Computed values

FeHfSe in F-43m, #216, [111] axis strained uniaxially by +2.4% by DFT (LDA) → D(EF) 0.115 states/eV per atom
Ge5Si3 in P3m1, -3.6% uniaxial strain along [0001], other dimensions held by Tersoff (force field) → E_strained − E_unstrained 15.80 meV atom⁻¹, uniaxial tensile stress (negative in compression) -6.652 GPa
ordered Ga0.625Al0.375Se0.75S0.25 in P3m1, #156, +1% biaxial strain parallel to (0001) by HSE06@PBE → calculated band gap Eg 1.6 eV
Ga2O3 in R-3, #148, [0001] axis strained uniaxially by -1.2% by DFT-PBEsol → average transverse strain 0.204 %
CO6Si2 in C222, #21, P = 5 GPa by DFT-PBEsol → unit-cell edge length a 4.826 Å, b-axis length 8.065 Å, c lattice constant 5.226 Å, theoretical density 2.680 g/cc, mean nearest-neighbour distance 1.473 Å, shortest bond length from Si to its first coordination sphere 1.603 Å
CdV2P4O14 in P-1 by SevenNet-l3i5 (machine-learned potential) → mean atomic volume 13 Å³ per atom [experimental value: volume 11.79 Å³/atom (diffraction)]
AlCo in P63/mmc, #194 by DFT-PBE → mean atomic volume 12 Å³ per atom
ordered CdS0.5Se0.5 in P3m1, #156, +1.5% biaxial strain parallel to (11-20) by Stillinger-Weber (force field) → softest optical mode frequency at q = 0 (negative if unstable) 83.21 cm⁻¹
ordered Ca0.5Sr0.5O2 in C2/m, #12 by MACE-MPA-0+D3(BJ) (machine-learned potential) → formation energy per atom -2.2 eV atom⁻¹
Bi2GeHg in P3m1, #156, with the lattice vectors of HgSiBi2 by DFT-PBE → calculated band gap Eg 0.0 eV
ordered W0.5Mo0.5N in P3m1, #156 by PET-OMat-S (machine-learned potential) → formation energy per atom -0.2 eV atom⁻¹
Ag2TaNbO6 in R-3 by DFT (r2SCAN) → conduction-band effective mass 0.48 mₑ
ordered NiGe0.5Si0.5 in Pmc21, #26, +1.5% biaxial strain parallel to (001) by DFT-PBE → calculated band gap Eg 0.0 eV
L12 Fe3Ga, NM calculation by DFT (r2SCAN) → mean atomic volume 11 Å³ per atom [experimental value: Fe3Ga (Pm-3m): volume 12.67 Å³/atom (diffraction)]
AlCl4Cu in P2/m, #10, uniaxial [100] strain of +2.4%, laterally clamped by DFT (r2SCAN) (remark: doubtful) → mh* (harmonic average over directions) 5.138 mₑ
A15 GaV3 in Pm-3n, #223 by DFT-PBEsol → DOS near EF (about ±0.2 eV) 1.855 states/eV per atom, spin polarization P close to the Fermi level -3.26 %, max. atomic spin moment ms 0.155 μB
Rh5CoAl6 in Cmmm by DFT-PBE → formation energy per atom -1.0 eV atom⁻¹
C2Ge3PbSi4 in R3m, #160, +1.2% biaxial strain parallel to (0001) by rev-vdW-DF2 → unit-cell edge length a 3.347 Å, c lattice constant 55.38 Å, theoretical density 5.206 g/cc, mean nearest-neighbour distance 2.175 Å, shortest bond length from Pb to its first coordination sphere 2.552 Å, d_max from Pb to its first coordination shell 2.552 Å
NbSi4Ti in Pmma, #51, -1.5% biaxial strain parallel to (001) by DFT (r2SCAN) → unit-cell edge length a 3.520 Å, b-axis length 3.478 Å, c lattice constant 13.98 Å, theoretical density 4.912 g/cc, mean nearest-neighbour distance 2.473 Å, shortest bond length from Si to its first coordination sphere 2.365 Å
wurtzite HgTe, +0.75% biaxial strain parallel to (11-20) by DFT (LDA) → softest optical mode frequency at q = 0 (negative if unstable) 18.64 cm⁻¹
Fe2Ni in I4/mmm, #139, P = 4.5 GPa by WC → mean atomic volume 11 Å³ per atom
ordered W0.5Mo0.5Si2 in P2, #3, +0.5% biaxial strain parallel to (100) by DFT-PBE → calculated band gap Eg 0.0 eV
B3 OZn, (110)-plane biaxial strain: -4.5%, cell clamped out of plane by WC → E_strained − E_unstrained 53.40 meV atom⁻¹, direction-averaged in-plane stress σip (positive for tension) -17.22 GPa
Hf2NbO9Sr3 in P4/mmm, #123 by LAK (remark: doubtful) → DOS near EF (about ±0.4 eV) 0.159 states/eV per atom